First-principles data

[BEEF-vdW] PdPtTa6 (Pm-3), [111] axis strained uniaxially by -1.6%: density of states within about 0.2 eV of the Fermi energy = 1.065 states/eV per atom, strain energy per atom = 2.784 meV atom⁻¹, uniaxial tensile stress (negative in compression) = -3.144 GPa
[PBEsol] In2LaMgPd4 (R-3m): density of states within about 0.2 eV of the Fermi energy = 0.471 states/eV per atom
[rev-vdW-DF2] Sc2OS2 (P4/nmm): density of states within about 0.2 eV of the Fermi energy = 0.182 states/eV per atom
[rVV10] SnMoS2Se2 (Pm), at 4 GPa: density of states within about 0.2 eV of the Fermi energy = 0.390 states/eV per atom
[HSE06] Ag7Pt3 (C2/m), biaxially strained by +1.5% in the (001) plane, cell otherwise fixed: density of states within about 0.2 eV of the Fermi energy = 0.244 states/eV per atom
[LDA+SOC] BaRh2Sn (P63/mmc): density of states within about 0.2 eV of the Fermi energy = 0.658 states/eV per atom, E − E(R-3m) = 4.87 meV atom⁻¹
[r2SCAN] Cs2La2Bi2S (I4/mmm): density of states within about 0.2 eV of the Fermi energy = 0.458 states/eV per atom
[HSE06] ScCoGa5 (P4/mmm): density of states within about 0.2 eV of the Fermi energy = 0.236 states/eV per atom
[AM05] BGaV2 (P63/mmc), using the V2GaC cell parameters: density of states within about 0.2 eV of the Fermi energy = 0.318 states/eV per atom
[r2SCAN] Li7Rh (Fm-3m), shear strain of +3.38% between the [001] and [110] directions: density of states within about 0.2 eV of the Fermi energy = 0.374 states/eV per atom, strain energy per atom = 1.508 meV atom⁻¹, shearing stress = 0.715 GPa
[r2SCAN] HgPbSSe (R-3m): density of states within about 0.2 eV of the Fermi energy = 0.096 states/eV per atom
[BEEF-vdW] NiSi4Ta2Ti (Pmm2), at 6 GPa: density of states within about 0.2 eV of the Fermi energy = 0.673 states/eV per atom
[mBEEF] Mg2PdO3 (Immm): density of states within about 0.2 eV of the Fermi energy = 0.577 states/eV per atom
[LAK] A15 iron: density of states within about 0.2 eV of the Fermi energy = 0.695 states/eV per atom, spin polarisation in the vicinity of the Fermi level = -70.91 %, maximum local spin moment = 2.853 Bohr magnetons; vs observed: Fe (fcc, Fm-3m): ordered moment 0.7 μB (for Fe, metastable fcc phase)
[r2SCAN] AgCu6Ni (P2/m): density of states within about 0.2 eV of the Fermi energy = 0.350 states/eV per atom
[LAK] Ga2NbTa2 (P4/mbm): density of states within about 0.2 eV of the Fermi energy = 0.293 states/eV per atom
[r2SCAN] Ag5Mg3 (C2/m), on the lattice of Ag5Ga3: density of states within about 0.2 eV of the Fermi energy = 0.272 states/eV per atom
[r2SCAN] Y4SbTe3S (Cm): density of states within about 0.2 eV of the Fermi energy = 0.249 states/eV per atom
[vdW-DF3-opt1] Al3NiY3Zn2 (P-62m), [0001] axis strained uniaxially by -2%: density of states within about 0.2 eV of the Fermi energy = 0.656 states/eV per atom, strain energy per atom = 0.572 meV atom⁻¹, uniaxial tensile stress (negative in compression) = -0.476 GPa
[r2SCAN] Ni7CuN2 (P4/mmm): density of states within about 0.2 eV of the Fermi energy = 0.941 states/eV per atom, spin polarisation in the vicinity of the Fermi level = -60.83 %, maximum local spin moment = 1.056 Bohr magnetons
[r2SCAN] CrIr3Ru2 (Amm2), -1.5% uniaxial strain along [010]: density of states within about 0.2 eV of the Fermi energy = 0.736 states/eV per atom, strain energy per atom = 5.909 meV atom⁻¹, uniaxial tensile stress (negative in compression) = -9.196 GPa
[HISS] tantalum digermanide (I4/mmm): density of states within about 0.2 eV of the Fermi energy = 0.208 states/eV per atom, avg. Fermi velocity v_F = 10.40 10⁵ m/s, Voigt–Reuss–Hill shear modulus = 152.5 GPa, E_VRH = 355.1 GPa, E − E(P6222) = 67.60 meV atom⁻¹, ν_VRH = 0.164
[HSE06] iron(II) sulfide (P-6m2) (remark: not the ground state): density of states within about 0.2 eV of the Fermi energy = 0.181 states/eV per atom, spin polarisation in the vicinity of the Fermi level = 0.71 %, maximum local spin moment = 3.486 Bohr magnetons; vs observed: FeS (hexagonal): ordered moment 4 μB (for Fe, neutron diffraction)
[WC] CuIrNbRu (Pmmm), -1.2% (001) biaxial strain: density of states within about 0.2 eV of the Fermi energy = 0.919 states/eV per atom, avg. Fermi velocity v_F = 2.810 10⁵ m/s
[r2SCAN] GdPd2Si2 (I4/mmm), [001] axis strained uniaxially by -4.5%: density of states within about 0.2 eV of the Fermi energy = 0.406 states/eV per atom, spin polarisation in the vicinity of the Fermi level = -7.68 %, maximum local spin moment = 6.820 Bohr magnetons, strain energy per atom = 13.67 meV atom⁻¹, uniaxial tensile stress (negative in compression) = -5.923 GPa
[r2SCAN] ZrTa2Mo2C5 (C2/m), +3% biaxial strain in the (100) plane, other dimensions held: density of states within about 0.2 eV of the Fermi energy = 0.222 states/eV per atom, strain energy per atom = 40.27 meV atom⁻¹, mean in-plane stress σ_∥ (positive = tensile) = 17.65 GPa
[LDA] TaNbCo3Al3 (P4mm): density of states within about 0.2 eV of the Fermi energy = 0.869 states/eV per atom
[HSE06] Ag3Sr (R-3m): density of states within about 0.2 eV of the Fermi energy = 0.317 states/eV per atom, avg. Fermi velocity v_F = 9.902 10⁵ m/s
[PBEsol] TaW7 (I4/mmm): density of states within about 0.2 eV of the Fermi energy = 0.382 states/eV per atom, Voigt–Reuss–Hill shear modulus = 146.3 GPa, E_VRH = 379.1 GPa, single-crystal elastic constant C11 = 496.1 GPa, single-crystal elastic constant C12 = 233.6 GPa, single-crystal elastic constant C13 = 202.1 GPa
[rev-vdW-DF2] CNNbW (Pm), -0.5% (001) biaxial strain: density of states within about 0.2 eV of the Fermi energy = 0.304 states/eV per atom
[rev-vdW-DF2] STeTi (R-3m): density of states within about 0.2 eV of the Fermi energy = 0.458 states/eV per atom
[r2SCAN] aluminum (Fm-3m): density of states within about 0.2 eV of the Fermi energy = 0.368 states/eV per atom, avg. Fermi velocity v_F = 14.87 10⁵ m/s, Voigt–Reuss–Hill shear modulus = 41.58 GPa, E_VRH = 108.6 GPa, single-crystal elastic constant C11 = 141.5 GPa, single-crystal elastic constant C12 = 69.02 GPa; vs observed: shear modulus 29.61 GPa (single crystal, 0 K, Hill average of ultrasonic pulse-echo single-crystal constants), Young's modulus 69 GPa (293 K), C11 107 GPa (single crystal, 300 K), C12 61 GPa (face-centred cubic, literature experiment)